DFT results

| crystal | space group | system | observed | theory | remark | result |
|---|---|---|---|---|---|---|
| LiNd2AgSb4 | P-4m2 | - | - | PET-OMat-S (machine-learned potential) | - | G_VRH 30.69 GPa; Young's modulus E in the Hill approximation 77.92 GPa; second-order elastic constant C11 102.6 GPa; second-order elastic constant C12 47.27 GPa; second-order elastic constant C13 38.42 GPa; second-order elastic constant C33 67.93 GPa |
| ZrTa3Si4 | Cmc21 | - | - | MACE-MPA-0 (machine-learned potential) | - | minimum optical phonon frequency ω_min at the Γ point (imaginary modes negative) 56.06 cm-1 |
| cubic Laves phase CaPt2 | - | - | - | vdW-DF2 | - | νH 0.329; polycrystalline longitudinal sound velocity 3.696 km/s; aggregate shear-wave velocity VS 1.867 km/s; Debye temperature ΘD from the average sound velocity 226.3 K |
| perovskite KNiF3 | Pm-3m | - | highest zone-centre phonon 448 cm⁻¹ (at room temperature, by infrared reflectivity) | DFT-PBE | doubtful; without LO-TO splitting | maximum zone-center phonon frequency (no LO-TO splitting) 416 cm-1 |
| TaB2 | P63/mmc | - | TaB2 (P6/mmm): volume 8.81 Å³/atom (diffraction) | SevenNet-0 (machine-learned potential) | - | volume 10 Å3/atom |
| Cs2Pb2Cl3I3 | Pmm2 | at 1 GPa | - | HSE06@PBE | - | calculated bandgap 2.3 eV |
| NaMnO2 | P-1 | +0.5% uniaxial strain along [001] | unstrained NaMnO2 (P-1): ordered moment 2.92 μB (for Mn, neutron powder diffraction) | DFT-PBE | - | maximum local spin moment 3.065 Bohr magnetons; strain energy per atom 0.114 meV per atom; σ (uniaxial, tension positive) 0.702 GPa |
| Sn2S3Te | P3m1 | - | - | optB88-vdW | - | calculated bandgap 0.0 eV |
| Cs2PNO6 | Pm | +1% biaxial strain in the (100) plane | - | PET-MAD-S 1.6 (machine-learned potential) | doubtful: it relaxed to a cell whose proportions differ from the given one's by over 8% | strain energy per atom 0.169 meV per atom; avg. in-plane stress (+ = tension) 0.121 GPa |
| ordered Ge0.5Si0.5O2 | Cmmm | +1% biaxial strain in the (100) plane, other dimensions held | - | PET-OMAD-S (machine-learned potential) | - | strain energy per atom 3.749 meV per atom; avg. in-plane stress (+ = tension) 6.713 GPa |
| LuAl3O6 | R3 | - | - | WC | doubtful: it includes the strain energy of another functional's geometry | formation energy per atom -3.2 eV/atom |
| SiGe | R-3m | -2% uniaxial strain along [11-20] | Si0.5Ge0.5 (diamond-type random alloy, Fd-3m): highest zone-centre phonon 490 cm⁻¹ (film, 300 K, Raman scattering) | GFN1-xTB (tight binding) | without LO-TO splitting | maximum zone-center phonon frequency (no LO-TO splitting) 389 cm-1 |
| Mg2ZnPAs | P3m1 | - | - | DFT-PBE | - | lattice parameter a 4.117 Å; c-axis length 6.654 Å; density 3.738 g cm⁻³; mean NN distance 2.591 Å |
| CdSnF6 | R-3 | +1.5% biaxial strain in the (0001) plane | - | PBE0 | - | calculated bandgap 6.7 eV |
| SnPbGe2 | R3m | +1% uniaxial strain along [0001] | - | MACE-MPA-0 (machine-learned potential) | - | strain energy per atom 0.464 meV per atom; σ (uniaxial, tension positive) 0.490 GPa |
| ZrSi4CGe4 | Imm2 | - | - | vdW-DF-C09 | - | electronic DOS in a window of about ±0.2 eV centered on the Fermi energy 0.293 states/eV per atom |
| ordered CdSe0.5Te0.5 | R3m | - | - | DFT-PBE | without LO-TO splitting | maximum zone-center phonon frequency (no LO-TO splitting) 165 cm-1 |
| TlInClBr | P4mm | +2% uniaxial strain along [001], other dimensions held | - | DFT-PBE | - | calculated direct band gap 1.857 eV |
| SiSe2 | P3121 | +1% biaxial strain in the (0001) plane, other dimensions held | - | RPBE | - | strain energy per atom 1.204 meV per atom; avg. in-plane stress (+ = tension) 0.433 GPa |
| In2MnGeTe5 | P3m1 | - | - | rev-vdW-DF2 | - | volume 29 Å3/atom |
| ordered Hf0.75Zr0.25O2 | Pmm2 | +0.75% biaxial strain in the (100) plane | - | DFT-PBEsol | - | lattice parameter a 3.540 Å; cell parameter along the b axis 7.174 Å; c-axis length 5.181 Å; density 9.524 g cm⁻³; mean NN distance 2.058 Å; min. Zr–1NN distance 2.064 Å |
| SnPbSi | Cm | - | - | DFT-PBEsol | - | electronic DOS in a window of about ±0.2 eV centered on the Fermi energy 0.127 states/eV per atom |
| LiAg3 | P63/mmc | +1% biaxial strain in the (0001) plane | - | PBE+D3(BJ)-ATM | - | N(EF) 0.315 states/eV per atom; strain energy per atom 1.231 meV per atom; avg. in-plane stress (+ = tension) 1.225 GPa |
| Ca3Zr3Sn2C2 | P-4m2 | on the lattice of Sr3Zr3Sn2C2 | - | DFT-PBEsol | - | electronic DOS in a window of about ±0.2 eV centered on the Fermi energy 0.594 states/eV per atom |